Simulation summary

Task: estimate the DFT (PBE) result for Sr2HfTaO6 (space group P4/mmm).
Answer: lattice constant a 4.098 Å, lattice constant c 8.223 Å, density 7.583 g/cm³, mean distance to the nearest neighbour 2.212 Å, shortest distance from O to its first shell of neighbours 2.025 Å and longest distance from O to its first shell of neighbours 2.087 Å

Q: What does PBE+D3 give for ordered Ga0.5Al0.5P0.875As0.125 (space group P3m1) (under uniaxial strain of +0.5% in the [0001] direction)?
A: The hole mass (harmonic mean over directions) is 0.283 m_e.

Q: What does DFT-LDA give for cubic Laves phase LaNi2 (+1.5% (111) biaxial strain)?
A: The density of states within about 0.2 eV of the Fermi level is 0.576 states/eV per atom.

Q: What does DFT (PBE) give for ordered Mg0.5Zn0.5O (space group P4/mmm) (+3% (001) biaxial strain)?
A: The lowest optical phonon at the zone centre (negative if imaginary) is 135.2 cm⁻¹ and the mean electronic relative permittivity is 4.406.

Q: What does r2SCAN+D3(BJ) give for wurtzite aluminum antimonide (space group P63mc) (under uniaxial strain of -0.75% in the [0001] direction)?
A: The volume is 28.8 Å³/atom.
In the lab, unstrained AlSb (F-43m) shows a volume of 28.86 Å³/atom (diffraction).

Q: What does GW (G0W0@LDA) give for ordered W0.5Mo0.5SSe (space group P3m1) (+4.5% (0001) biaxial strain) (remark: doubtful)?
A: The calculated band gap is 0.69 eV.
In experiments on W0.5Mo0.5SSe (alloy, P63/mmc), the optical gap is 1.74 eV (nanostructure, UV-Vis absorbance).

Q: What does r2SCAN+D3(BJ) give for Al4Te2SeS (space group P3m1)?
A: The volume is 27.1 Å³/atom.

Task: estimate the PET-OMAD-S+D3(BJ) (machine-learned potential) result for ordered Ga0.75Al0.25As0.75P0.25 (space group Amm2).
Answer: energy of formation -0.31 eV/atom

Task: estimate the HSE06@PBE result for InGa2P3 (space group I-4m2) (-3.6% uniaxial strain along [100], other dimensions held).
Answer: calculated band gap 1.88 eV

Q: What does DFT (PBE) give for NbN (niobium nitride) (space group P63/mmc) (lattice fixed to that of ZrN) (remark: doubtful)?
A: The mean Fermi velocity is 4.490 10⁵ m/s.

Task: estimate the DFT (PBEsol) result for MnFe3 (space group Pm-3m) (+0.5% biaxial strain in the (001) plane) (remark: doubtful; without LO-TO splitting).
Answer: top optical phonon 204 cm-1

Q: What does DFT (PBEsol) give for wurtzite ZnO (space group P63mc) (-0.8% biaxial strain in the (0001) plane)?
A: The calculated smallest direct gap is 0.693 eV.
When unstrained ZnO (P63mc) is measured, the band gap is 3.2 eV (bulk).

Task: estimate the DFT (PBEsol) result for an isolated sheet of MoO3 (molybdenum trioxide) (under an in-plane biaxial strain of +0.5%).
Answer: electron affinity 6.80 eV

Q: What does DFT-LDA give for famatinite Cu3SbS4 (space group I-42m) (-0.75% (001) biaxial strain) (remark: doubtful)?
A: The density of states within about 0.2 eV of the Fermi level is 0.255 states/eV per atom.

Q: What does DFT (PBE) give for MnAgP (space group P-62m) (remark: not the ground state)?
A: The calculated band gap is 0.00 eV.

Q: What does DFT (PBEsol) give for Fe2Co2BC (space group Pm) (under uniaxial strain of +3% in the [100] direction)?
A: The net moment is 0.70 μB/atom.

Q: What does PET-OMat-S (machine-learned potential) give for CoFe (space group Cmmm)?
A: The volume is 11.4 Å³/atom.
When CoFe (Pm-3m) is measured, the volume is 11.66 Å³/atom (diffraction).

Q: What does HSE06@PBE give for AsPN2Cl4 (space group Cm)?
A: The calculated smallest direct gap is 4.441 eV.

Q: What does PET-OMat-S (machine-learned potential) give for Pt2InSb (space group P21/m) (remark: without LO-TO splitting)?
A: The top optical phonon is 164 cm-1.

Q: What does EAM (force field) give for TiTaMo4 (space group P2/m)?
A: The volume is 16.3 Å³/atom.

Task: estimate the SevenNet-l3i5 (machine-learned potential) result for Sr2ZrSnO6 (space group P4/mbm).
Answer: lowest optical phonon at the zone centre (negative if imaginary) -86.24 cm⁻¹

Task: estimate the SCAN result for Mg3ZnO4 (space group P21/m).
Answer: calculated band gap 3.85 eV

Q: What does MACE-MPA-0 (machine-learned potential) give for RuIr (space group P4/mmm) ([001], [110] shear strain component = +0.75%) (remark: without LO-TO splitting)?
A: The top optical phonon is 146 cm-1.

Task: estimate the DFT-LDA result for HfZr4CN4 (space group R-3m) (under uniaxial strain of +1.5% in the [0001] direction).
Answer: mean transverse strain -0.430 %